Calculated properties

crystal, space group, case, method, remark, net magnetic moment μ [Bohr magnetons per atom], expt.
CrTaO4, I41md, spins ferromagnetic, mBJ, -, 0.50, -
CoCs3Br5, "I4/mcm, #140", -, DFT-r2SCAN, -, 0.33, -
MnCaSSe, "Cm, #8", -0.8% [100] uniaxial strain, DFT-PBE, -, 0.00, -
Sn2ZnCuO6, "R3, #146", at p = 8 GPa, DFT-PBE, -, 0.10, -
NiErSb, "F-43m, #216", -, DFT-PBE, -, 0.94, -
Pt4GeV, P-6m2, +2.4% biaxial strain in the (0001) plane, AM05, -, 0.17, -
MgMnZnN3, Cc, -1.2% biaxial strain in the (100) plane, DFT-PBE, -, 0.33, -
AlCoRu, "Cmcm, #63", (001) plane strained biaxially by +3%, DFT-PBEsol, -, 0.69, -
RuRhCo2, C2/m, -1% biaxial strain in the (100) plane, DFT-PBE, -, 0.71, -
VWSSe3, "P3m1, #156", in the WMoSSe3 lattice, LDA (VWN), -, 0.11, -
vanadium(V) sulfide, "Pbam, #55", at p = 10 GPa, DFT-PBE, -, 0.17, -
SnCoNa2O4, "C2/m, #12", (001) plane strained biaxially by +1%, DFT-PBE, -, 0.38, -
dicobalt phosphide, "Fm-3m, #225", in the Ir2P lattice, optB86b-vdW, -, 0.00, -
InCo2Lu2, "P4/mbm, #127", -, DFT-PBE, -, 0.17, -
V2MnAs2O10, "Fdd2, #43", -, PBE+U, -, 0.47, -
MnCaSrF6, "Aea2, #41", -, PBE+U, -, 0.00, -
cesium trichlorotitanate(III), "P6_3/mmc, #194", (0001) plane strained biaxially by -1.5%, DFT-r2SCAN, doubtful, 0.40, -
Co3Fe4, "R3, #146", -, DFT-PBE, -, 2.15, -
L10 NiFe, P4/mmm, -, PW91, -, 1.67, "Fe0.5Ni0.5 (alloy, Fm-3m): saturation moment per atom = 1.65 μB (magnetisation)"
VLi2Na4O5, "Cmcm, #63", -, DFT-r2SCAN, -, 0.08, -
Mn2Cd4O7, "Cmce, #64", -, PBE+U, -, 0.00, -
Na3Cr3GeO8, P2/m, +2% uniaxial strain along [010], PW91, -, 0.20, -
Ru3LaBa2O9, "P-3m1, #164", -, DFT (LDA), -, 0.09, -
Ni2Th, "P6/mmm, #191", in the ThCu2 lattice, DFT (LDA), -, 0.00, -